{"compound": "rhombohedral Ti₂NiCoO₆", "space_group": "#146", "method": "PET-OMat-S (machine-learned potential)", "average volume per atom [Å^3/atom]": 10}
{"compound": "trigonal Al₂Ga₂Sb₃P", "space_group": "#156", "system": "-3% biaxial strain in the (0001) plane", "method": "TPSS", "computed energy band gap [eV]": 0.3}
{"compound": "rhombohedral Ni₂CoRu", "space_group": "#166", "method": "PBE+D2", "net magnetic moment μ [μB/atom]": 0.7}
{"compound": "monoclinic Ga₂ScB₃N₆", "space_group": "#8", "method": "DFT (PBEsol)", "mean B-site bond distance (CN = 4) [angstrom]": 1.666}
{"compound": "TiSiO4", "space_group": "Cmmm", "method": "RPBE+U", "polycrystalline shear wave velocity [km s⁻¹]": 5.865, "θ_D^el [K]": 910.9}
{"compound": "trigonal magnesium arsenide", "system": "+2% biaxial strain in the (10-10) plane", "method": "PBE+D3(BJ)", "harmonic mean of the directional hole effective masses [m_e]": 0.154, "total energy per atom referenced to zero strain [meV atom⁻¹]": 6.606, "⟨σ_∥⟩ (tension positive) [GPa]": 1.700}
{"compound": "hexagonal hafnium nitride (HfN)", "space_group": "#194", "method": "r2SCAN meta-GGA", "remark": "without LO-TO splitting", "highest optical phonon frequency at Γ [cm^-1]": 656}
{"compound": "hexagonal scandium nitride (ScN)", "space_group": "#186", "system": "on the lattice of InN", "method": "SevenNet-l3i5 (machine-learned potential)", "remark": "without LO-TO splitting", "highest optical phonon frequency at Γ [cm^-1]": 469, "measured": "ScN (Fm-3m): highest zone-centre phonon = 340.7 cm⁻¹ (film, spectroscopic ellipsometry)"}
{"compound": "rhombohedral TiLi₈O₆", "space_group": "#148", "method": "PBE+U", "remark": "doubtful", "conduction-band effective mass [m_e]": 4.28}
{"compound": "hexagonal Mo₂SSe₃", "space_group": "#187", "method": "PBE+D3(BJ)", "average volume per atom [Å^3/atom]": 19}
{"compound": "Zn2SSe", "space_group": "P3m1", "system": "-2.4% biaxial strain in the (0001) plane", "method": "MACE-MPA-0 (machine-learned potential)", "average volume per atom [Å^3/atom]": 21}
{"compound": "cubic RuTiBa₂O₆", "space_group": "#225", "method": "HSE06 hybrid DFT", "largest single-site spin moment (m_max) [μ_B]": 1.191}